Simulation summary

- Co₃Cu₃Sn₂ (R3̄m): SevenNet-l3i5 (machine-learned potential) volume 13.6 Å³ per atom
- O₄TaY (P4̄m2): MACE-MPA-0 (machine-learned potential) volume 11.7 Å³ per atom; vs measured: O4TaY (P2/c): volume = 12.21 Å³/atom (diffraction)
- AlN₄Sc₂Y (P1): PET-OMat-S (machine-learned potential) volume 11.9 Å³ per atom
- Ge₂NiPd₂Ru (P4̄m2): PBE volume 14.7 Å³ per atom
- Ag3Cu3Sn2 (Pmm2): r2SCAN volume 16.6 Å³ per atom
- LiTe₂V (R3̄m): PBEsol volume 22.6 Å³ per atom
- Ge2SnN4 (Pm): PET-OMat-S (machine-learned potential) volume 14.0 Å³ per atom
- Al₄AsNP₂ (R3m): PBE volume 18.7 Å³ per atom